SiSTe (P21/c) by PET-OMAD-S+D3(BJ) (machine-learned potential) → volume 25.8 Å3/atom
K2TeBr3Cl3 (Cm) by MACE-MPA-0 (machine-learned potential) → volume 34.7 Å3/atom
Ti2WRh (P4/mmm) by BLYP → volume 16.1 Å3/atom
moganite (SiO2) (C2/c), (010)-plane biaxial strain: +0.5% by PBEsol → volume 13.2 Å3/atom [measured: unstrained SiO2 (C2/c): volume 12.67 Å³/atom (298 K, diffraction)]
Ni2GeO6 (C2/m) by LDA+U → volume 9.6 Å3/atom
Cd3Mg2SeTe4 (I-4m2), at 4 GPa by r2SCAN+D3(BJ)-ATM+SOC → volume 30.0 Å3/atom
Pd2CuSn4 (R-3m), under 4 GPa by PET-OMAD-S (machine-learned potential) → volume 19.6 Å3/atom
B2 BeTi by PET-OMAD-S (machine-learned potential) → volume 12.3 Å3/atom
Ti2VSi3 (Amm2), (100)-plane biaxial strain: +0.8% by PBEsol → volume 13.7 Å3/atom
InNbO4 (P2/c) by r2SCAN → volume 12.1 Å3/atom [measured: volume 11.96 Å³/atom (diffraction)]
TaAu2Al (P63/mmc) by HSE06 → volume 17.4 Å3/atom
CdAu2Ag6Zn3 (C2/m) by SOGGA → volume 16.0 Å3/atom
Cs2KAc3Te6 (C2/m) by HISS+SOC → volume 44.9 Å3/atom
HfPt2Te6 (R-3) by optB86b-vdW → volume 28.0 Å3/atom
PdAl (Pmmn) by PBEsol → volume 14.6 Å3/atom
BaV2PdO8 (P-3), (11-20)-plane biaxial strain: -1% by r2SCAN → volume 14.0 Å3/atom
Ir5Ag (P4/mmm) by PET-OMat-S (machine-learned potential) → volume 15.0 Å3/atom
GaAlNSb (P-4m2) by LDA → volume 17.9 Å3/atom
defect chalcopyrite MnGa2S4 by PBEsol → volume 21.0 Å3/atom [measured: MnGa2S4 (C2/c): volume 20.77 Å³/atom (diffraction)]
Na2CuAs (Cmcm), +2% uniaxial strain along [001] by HSE06 → volume 21.4 Å3/atom
TaCu5 (P4/mmm) by HSE06 → volume 13.1 Å3/atom
SiGe7 (P-4m2), under 4 GPa by Tersoff (force field) → volume 21.3 Å3/atom
Ni9Fe2Sn (Immm) by PET-OMat-S (machine-learned potential) → volume 11.7 Å3/atom
MgTiF6 (Fm-3m) by r2SCAN → volume 14.1 Å3/atom
TiTaSi (P4/nmm) by PET-OMat-S (machine-learned potential) → volume 16.7 Å3/atom
Cd3ZnTe3S (Pmm2) by Stillinger-Weber (force field) → volume 30.0 Å3/atom
ZnCdAl3GaO8 (P-1) by PBEsol → volume 10.3 Å3/atom
IrN2 (P21/c), (010)-plane biaxial strain: -2.4% by HSE06 → volume 8.6 Å3/atom
LiIrSe2 (R-3m), (11-20)-plane biaxial strain: -3% by PBEsol → volume 17.4 Å3/atom
Sn6SiO8 (F-43m), under 2.5 GPa by HISS → volume 17.5 Å3/atom [measured: Sn6SiO8 (P63mc) at ambient pressure: volume 18.77 Å³/atom (diffraction)]
K4Na2Li2TeSe3 (Fmm2) by PET-OMat-S (machine-learned potential) → volume 29.1 Å3/atom
NbTa7 (P4/mmm) by HISS → volume 18.1 Å3/atom